At the HSEsol level, orthorhombic SiSe2 shows a calculated lowest direct bandgap of 2.94 eV. At the B3LYP level, AlB2-type TbB2 shows a volume of 12.5 Å3/atom. Experimentally, it has a volume of 12.20 Å³/atom (diffraction). At the BLYP level, Mn3Ta2O8 (space group I41/a, tetragonal) shows a volume of 12.8 Å3/atom. In experiments on it, the volume is 11.81 Å³/atom (100 K, diffraction). At the r2SCAN+D3 level, BIBO (BiB3O6) (remark: of the electrons alone, at long wavelengths) shows a refractive index (RI) of 1.84 and a linear birefringence of 0.164. Experiment gives BiB3O6 (C2) a refractive index of 1.917 (single crystal, at 1064 nm, greatest principal value, 298 K). At the LAK level, cubic LaH2 shows a volume of 15.8 Å3/atom. As measured, LaH2 (Fm-3m) has a volume of 15.00 Å³/atom (diffraction). At the PBE+U level, 1T-VCl2 shows a calculated electronic band gap of 3.05 eV. At the revTPSS level, marcasite-type FeSe2 (space group Pnnm) shows an E_form of -0.37 eV atom⁻¹. When FeSe2 (Pnnm) is measured, the formation enthalpy is -108.7 kJ/mol (298 K). At the HSEsol level, KAg2SbS3 (space group P-1, triclinic) shows a length of lattice vector a of 6.726 angstrom, a b of 9.310 angstrom, a lattice parameter c of 10.886 angstrom, a unit-cell parameter α of 91.22 deg, a lattice angle β of 92.77 deg and a unit-cell parameter γ of 90.26 deg.